At the DFT-PBE level, an isolated sheet of AuBr shows a CBM depth below vacuum of 3.40 eV.
At the PET-MAD-S 1.6 (machine-learned potential) level, Ba2F12GePb [C2/m, no. 12] shows a volume per atom of 14.9 A^3/atom.
At the PBE+D3(BJ) level, NbS3SeW [P3m1, no. 156] shows a ρ of 6.737 g/cc, an average nearest-neighbour interatomic distance of 2.457 Å, a unit cell dimension a of 3.258 Å, a c lattice constant of 12.12 Å and a ⟨d_NN⟩ (Nb site, 6-fold coordination) of 2.456 Å.
According to DFT-PBEsol, MnNi6Pt [Pmm2, no. 25] has a formation energy from the elements of -0.04 eV/atom.
At the DFT-PBE level, α-Si3N4 [P31c] (+1.2% uniaxial strain along [0001]) shows a mean lateral strain ε_lat of -0.266 %.
According to DFT-PBEsol, BAlSb2 [P3m1] has a ρ of 5.009 g/cc, an average nearest-neighbour interatomic distance of 2.388 Å, a unit cell dimension a of 3.976 Å, a c lattice constant of 6.812 Å and a ⟨d_NN⟩ (B site, 4-fold coordination) of 2.373 Å.
According to MACE-MPA-0 (machine-learned potential), C3MoTaV [P3m1, no. 156] has a stiffness matrix element C44 of 177.1 GPa.
According to DFT-PBE, NaLi7O4 [R-3m] has an electron effective mass of 0.49 m_0.
According to PBE+D3(BJ), I4SSb4Se3 [Pm, no. 6] (+2% uniaxial strain along [100]) has a volume per atom of 30.6 A^3/atom.
At the MACE-MPA-0 (machine-learned potential) level, AgLiZn2 [Fm-3m, no. 225] shows a volume per atom of 15.3 A^3/atom.
According to DFT-PBE, Hf2IPSn2 [P4mm, no. 99] has a stiffness matrix element C44 of 13.31 GPa.
At the DFT (r2SCAN) level, GeSi5N8 [I-4] (+4.5% biaxial strain in the (100) plane, other dimensions held) shows a strain energy per atom of 68.03 meV atom⁻¹ and a mean in-plane stress (negative in compression) of 22.69 GPa.
According to DFT-PBE, N4Nb3V [R-3m, no. 166] (at 4 GPa) has a N(E) within ~0.2 eV of E_F of 0.610 states/eV per atom.
According to DFT (LDA), Ba2LaNbO6 [C2/m, no. 12] has a theoretical band-gap energy of 3.09 eV.
At the DFT (r2SCAN) level, GeMg2O6Si [R3, no. 146] shows an electron effective mass of 0.41 m_0.
At the SevenNet-0 (machine-learned potential) level, Ag2CuIn3Sn2 [Pm] (remark: doubtful: it relaxed to a cell whose proportions differ from the given one's by over 8%) shows a formation energy from the elements of 0.02 eV/atom.
According to SevenNet-l3i5 (machine-learned potential), AlCu6Ge [Pmm2, no. 25] (-2% biaxial strain in the (100) plane) has a strain energy per atom of 5.443 meV atom⁻¹ and a mean in-plane stress (negative in compression) of -3.633 GPa.
At the DFT-PBEsol level, Sc2InGa3N6 [Pm] (+1% biaxial strain in the (001) plane) shows a strain energy per atom of 2.898 meV atom⁻¹ and a mean in-plane stress (negative in compression) of 4.545 GPa.
According to PBE+D3(BJ), ZrCl4 [P2/c] (-1% uniaxial strain along [100]) has a low-frequency dielectric constant of 6.1.
According to DFT-PBE, Al2TaNbO8 [Cm] has a theoretical lowest direct bandgap of 3.131 eV.
At the DFT (LDA) level, an isolated sheet of Br2Pb shows a lowest Γ-point phonon frequency excluding acoustic modes (imaginary reported as negative) of 75.70 1/cm.
According to DFT (r2SCAN), O2P2Se [I4/mmm, no. 139] (remark: doubtful) has a N(E) within ~0.2 eV of E_F of 0.077 states/eV per atom.
At the MACE-MPA-0 (machine-learned potential) level, ClIn4SSe2 [Cm, no. 8] shows a volume per atom of 29.9 A^3/atom.
According to DFT-PBEsol, O6Pb2TiZr [Pmm2, no. 25] (started as Pm) has a relative total energy (Pmm2 phase taken as zero) of 0.00 meV atom⁻¹.
At the PBE+D3(BJ) level, Ge3Si3N8 [P-6] (+3% biaxial strain in the (0001) plane) (remark: doubtful) shows a reciprocal of the direction-averaged inverse hole effective mass of 2.009 m_0.
According to optB88-vdW, cubic Rb2S (at 6 GPa) has a volume per atom of 31.6 A^3/atom. Experimentally, Rb2S (Fm-3m) at ambient pressure has a volume of 37.31 Å³/atom (diffraction).
According to MACE-MPA-0+D3(BJ) (machine-learned potential), AlInO4Zn [R3m, no. 160] has a formation energy from the elements of -2.24 eV/atom.
At the PET-OMat-S+D3(BJ) (machine-learned potential) level, Bi2O8TiW [C2, no. 5] (+1.2% uniaxial strain along [010]) shows a volume per atom of 13.0 A^3/atom.
At the DFT-PBE level, Al4CoRh [R-3m, no. 166] shows a ρ of 4.684 g/cc, an average nearest-neighbour interatomic distance of 2.446 Å, a unit cell dimension a of 4.064 Å, a c lattice constant of 20.06 Å and a ⟨d_NN⟩ (Rh site, 8-fold coordination) of 2.543 Å.
According to DFT-PBE, As3IZn2 [C2/c, no. 15] (on the lattice of Hg2As3I) has an electron effective mass of 0.26 m_0.
At the DFT-PBEsol level, O8W3Zr [P1, no. 1] shows a theoretical band-gap energy of 0.00 eV.
At the DFT-PBEsol level, CrTe2 [Pa-3] (spins alternating (111) planes) shows a ρ of 7.418 g/cc and an average nearest-neighbour interatomic distance of 2.667 Å.